Calculated properties

In$_4$NPAs$_2$ in Cm, monoclinic, biaxially strained by +2.4% in the (001) plane | DFT-LDA | strain energy: 8.069 meV/atom | half-trace of the in-plane stress tensor (compression negative): 2.269 GPa
B27 TiSi, +1% strain applied along the [001] axis | DFT (r2SCAN) | a: 6.493 Å | b-axis length: 3.628 Å | c-axis length: 5.041 Å | calculated density: 4.249 g cm⁻³ | ⟨d$_{NN}$⟩: 2.483 Å | minimum first-shell distance around Si: 2.393 Å; vs expt.: TiSi (Pnma): a = 6.55, b = 3.64, c = 4.99 Å (published cell of synthetic TiSi, on the paper's own axes); unstrained TiSi (orthorhombic, Pnma): density = 4.34 g/cm³ (printed as specific gravity)